Computed values

Experimentally, TiO2 (anatase, I41/amd) has an ionisation energy of 7.3 eV (valence band maximum relative to vacuum). At the PBEsol+U level, the (110) surface of anatase TiO2 (space group I41/amd) (6.6 Å film) shows an ionisation energy of 6.37 eV.
In experiments on InSe (layered, R3m), the electron affinity is 4.45 eV (few layers). At the HSE06@PBE level, a sheet of monoclinic InSe (space group C2/m) (1 layer) shows an electron affinity of 3.44 eV.
According to r2SCAN, lanthanum incorporated on the strontium sublattice (LaSr) in orthorhombic As4C2CaSr (space group Pmmm, No. 47) (site fraction 1/4) has a D(E) averaged from about 0.4 eV below to about 0.4 eV above EF of 0.208 states/eV per atom.
At the PBE level, monoclinic FeKTe2 (space group C2/c, No. 15) (at a (010) biaxial strain of +3%) shows a largest atomic spin magnetic moment of 2.965 μB.